DFT results

| formula | symmetry | system | measured | functional | remark | calculated bandgap [eV] |
|---|---|---|---|---|---|---|
| AlLuYLaO6 | #146 | 1 + 1 superlattice | - | mBJ | - | 4.57 |
| indium monoselenide | - | atomically thin sheet, two layers, turned 180°, Se over a hollow | - | r²SCAN | - | 1.38 |
| wurtzite CdSe | P63mc | - | band gap = 1.7 eV (hexagonal) | DFT-LDA | - | 0.47 |
| tantalum disulfide | - | atomically thin sheet, two layers, parallel, S over S | - | GGA-PBEsol | - | 0.00 |
| ordered In0.5Ga0.5N | #8 | - | In0.5Ga0.5N (alloy, wurtzite, P63mc): band gap = 1.75 eV (film, 295 K, optical absorption) | HSE06@PBE | - | 1.50 |
| strontium magnesium fluoride | #123 | - | - | HSE06@PBE | - | 8.04 |
| tungsten ditelluride | - | atomically thin sheet, two layers, turned 180°, Te over a hollow | - | HSE06@PBE | doubtful: the step to a band edge, which was taken from another method's bands, may not hold here | 1.57 |
| rutile titanium dioxide | - | - | band gap = 3.0 eV (rutile) | GW (G₀W₀@PBE) | - | 3.04 |
| ordered In0.5Ga0.5S | - | atomically thin sheet, two layers, parallel, S over Ga | - | PBE+D3(BJ) | - | 1.38 |
| YPtZn | I4mm | - | - | r2SCAN+rVV10 | - | 0.00 |
| MoVSe4 | P-6m2 | - | - | LDA (VWN) | - | 0.00 |
| molybdenum disulfide | - | atomically thin sheet, two layers, turned 180°, S over Mo | - | optB88-vdW | - | 1.20 |
| intermetallic AgCu2Sn | #156 | - | - | GGA-PBEsol | - | 0.00 |
| ordered ZnS0.5Se0.5 | #156 | - | - | DFT-LDA | - | 1.52 |
| BaAsP | P6/mmm | 2 + 2 superlattice | - | DFT-LDA | - | 0.00 |
| SnGeO4 | P-421m | - | - | HSE06@PBE | - | 2.87 |